DFT results

PET-OMat-S (machine-learned potential) predicts that La2TiScO6 [P4/mmm] (remark: without LO-TO splitting) has a highest Γ-point phonon frequency of 707 cm⁻¹.
GGA-PBE predicts that α-quartz silica [P3221] (-1% biaxial strain in the (0001) plane) (remark: without LO-TO splitting) has a highest Γ-point phonon frequency of 1134 cm⁻¹. When unstrained SiO2 (P3221) is measured, the highest zone-centre phonon is 1157 cm⁻¹ (1.5 K, infrared reflectivity fit).
MACE-MPA-0 (machine-learned potential) predicts that ScBi2AlO6 [R3] (remark: without LO-TO splitting) has a highest Γ-point phonon frequency of 649 cm⁻¹.
MACE-MPA-0 (machine-learned potential) gives NbMoPt2 [Pmm2] (remark: without LO-TO splitting) a highest Γ-point phonon frequency of 172 cm⁻¹.
GGA-PBE predicts that Ba2NF [P-3m1] (+4.5% biaxial strain in the (0001) plane) (remark: without LO-TO splitting) has a highest Γ-point phonon frequency of 373 cm⁻¹.
PET-OMat-S (machine-learned potential) gives Ag3Zn [Pm-3m] (remark: without LO-TO splitting) a highest Γ-point phonon frequency of 160 cm⁻¹.
GGA-PBE predicts that strontium germanate (SrGeO3) [R32] (at 5 GPa) (remark: without LO-TO splitting) has a highest Γ-point phonon frequency of 749 cm⁻¹.
GGA-PBE gives zinc-blende CdS [F-43m] (+2% biaxial strain in the (001) plane) (remark: without LO-TO splitting) a highest Γ-point phonon frequency of 214 cm⁻¹. Experimentally, CdS (F-43m) has a highest zone-centre phonon of 246 cm⁻¹ (film, 4.1 nm, 100 K, in situ resonant Raman).